Simulation summary

crystal; symmetry; system; theory; result; measured
BiSbN2F2; C2/c; -; LDA; calculated minimum direct band gap 1.896 eV; -
Sr2TiRuO6; P4/mmm; N_O center (next to 2 Ru), doped with 16.7% nitrogen; HSE06; "total magnetization of the cell 0.888 μB; highest spin magnetic moment among all atomic sites 0.573 μB"; -
KNi2S2; I4/mmm; -; PET-OMat-S (machine-learned potential); volume per atom 18.1 Å^3/atom; volume = 18.44 Å³/atom (diffraction)
MgAl2N2; R-3m; (11-20) surface plane, slab thickness = 9.1 Å; SCAN; electron affinity 3.15 eV; -